DFT results

TiVS4 (P-3m1), on the lattice of HfVS4 by PBE+D3(BJ) => magnetic moment 0.17 μB/atom
rhombohedral LaAlO3, +0.75% uniaxial strain along [11-20] by PBE => calculated E_g^dir 3.846 eV [expt.: unstrained LaAlO3 (R-3c): band gap 5.6 eV (single crystal, optical measurement)]
Ta5SiC6 (P31m) by r2SCAN => average volume per atom 12.6 Å³ per atom
HfSe2, sheet by r2SCAN => electron affinity 4.91 eV
Cs2LiIrC6N6 (Fm-3m) by mBJ => m_h* (harmonic average over directions) 2.352 m_e
ordered Sn0.25Si0.75O2 (R3m) by MACE-MPA-0 (machine-learned potential) (remark: without LO-TO splitting) => highest Γ-point phonon frequency 1196 cm-1
InSbSe3 (R3m), +1.5% biaxial strain in the (0001) plane, other dimensions held by LDA => calculated E_g^dir 0.626 eV [expt.: unstrained InSbSe3 (Pnma): band gap 0.92 eV (optical measurement)]
ScMg2Se3F (P-6m2), -1.5% biaxial strain in the (0001) plane by PBEsol => a 3.732 angstrom, cell parameter along the c axis 10.28 angstrom, calculated density 4.681 g/cm³, average distance from each atom to its closest neighbor 2.529 angstrom, shortest Sc–neighbor distance in the first coordination shell 2.154 angstrom, longest Sc bond length in the first coordination shell 2.154 angstrom
IrPd3Si4 (Pm) by r2SCAN (remark: doubtful: it includes the strain energy of another functional's geometry) => ΔH_f -0.57 eV/atom
BSbO4 (I-4) by SevenNet-0+D3(BJ) (machine-learned potential) => average volume per atom 13.4 Å³ per atom
KCr3NbO9 (Pmn21) by r2SCAN => largest local spin magnetic moment μ_spin 2.370 μ_B
β-quartz SiO2, +3% biaxial strain in the (10-10) plane, other dimensions held by HSE06@PBE => calculated E_g^dir 7.285 eV [expt.: unstrained SiO2 (P42/mnm): optical gap 8.75 eV (single crystal, 290 K, optical absorption threshold)]
VNBr (Cmmm), on the lattice of TaNBr by PBE => average distance from each atom to its closest neighbor 2.208 angstrom, mean first-shell distance at the V site 2.070 angstrom
Mn4Pt2C (Fd-3m) by PBE => a 11.40 angstrom
B5N2Sb2As (C2) by PBEsol => average volume per atom 11.5 Å³ per atom
W3MoO12 (P4), -3.6% biaxial strain in the (100) plane by PET-MAD-S 1.6 (machine-learned potential) => ΔE vs. the undeformed cell 19.78 meV per atom, ⟨σ_∥⟩ (tension positive) -6.916 GPa
hcp Au, +1.6% biaxial strain in the (11-20) plane, other dimensions held by PET-OMat-S (machine-learned potential) (remark: without LO-TO splitting) => highest Γ-point phonon frequency 118 cm-1
fcc Ti, +3% biaxial strain in the (110) plane by PBE => average volume per atom 17.9 Å³ per atom [expt.: unstrained Ti (P63/mmc): volume 17.64 Å³/atom (diffraction)]
NiSc (Pm-3m), -3% biaxial strain in the (001) plane by MACE-MPA-0 (machine-learned potential) (remark: without LO-TO splitting) => highest Γ-point phonon frequency 184 cm-1
ordered Sc0.75In0.25N (P4/mmm) by PW91 => ΔH_f -1.60 eV/atom
TiTaNbCo9 (Amm2) by PBE => largest local spin magnetic moment μ_spin 0.680 μ_B
RuPt (P4/mmm), +1.6% biaxial strain in the (001) plane by PBEsol (remark: without LO-TO splitting) => highest Γ-point phonon frequency 205 cm-1
h-BN, -0.75% uniaxial strain along [0001] by non-SCC DFTB+LJ (tight binding) => calculated E_g^dir 3.369 eV [expt.: BN (hexagonal layered, P63/mmc): smallest direct gap 6.36 eV (film, 300 K, photocurrent excitation spectroscopy)]
Na2CoNiO4 (P-3m1) by r2SCAN => magnetic moment 0.54 μB/atom
TiTa (Cmmm), +0.5% biaxial strain in the (010) plane by LDA (remark: doubtful: it includes the strain energy of another functional's geometry) => ΔE vs. the undeformed cell 5.411 meV per atom
ThCr2Si2-type LaCo2P2 by SevenNet-0 (machine-learned potential) => ΔH_f -1.03 eV/atom
Sn2GeSe3 (P-3m1), +4.5% shear strain between [11-20] and [0001] by PBE => average distance from each atom to its closest neighbor 2.889 angstrom, shortest Sn–neighbor distance in the first coordination shell 2.951 angstrom, longest Sn bond length in the first coordination shell 3.069 angstrom
TaReS2Te2 (P-6m2) by PBE+D3(BJ) => a 3.332 angstrom, cell parameter along the c axis 12.46 angstrom, calculated density 9.512 g/cm³, average distance from each atom to its closest neighbor 2.588 angstrom
Li4SnO4 (P-1) by PBEsol => average volume per atom 10.4 Å³ per atom
ordered Cd0.5Hg0.5Te (P3m1) by PBEsol (remark: without LO-TO splitting) => highest Γ-point phonon frequency 143 cm-1
Ba2ScTaO6 (P4/mmm) by r2SCAN => calculated E_g^dir 1.663 eV [expt.: Ba2ScTaO6 (Fm-3m): band gap 4.66 eV (powder, diffuse reflectance)]
KTaO3 (Pm-3m), +1.6% biaxial strain in the (001) plane, other dimensions held by GW (G0W0 from LDA) => calculated E_g^dir 4.169 eV [expt.: unstrained KTaO3 (Pm-3m): smallest direct gap 4.35 eV (single crystal, spectroscopic ellipsometry)]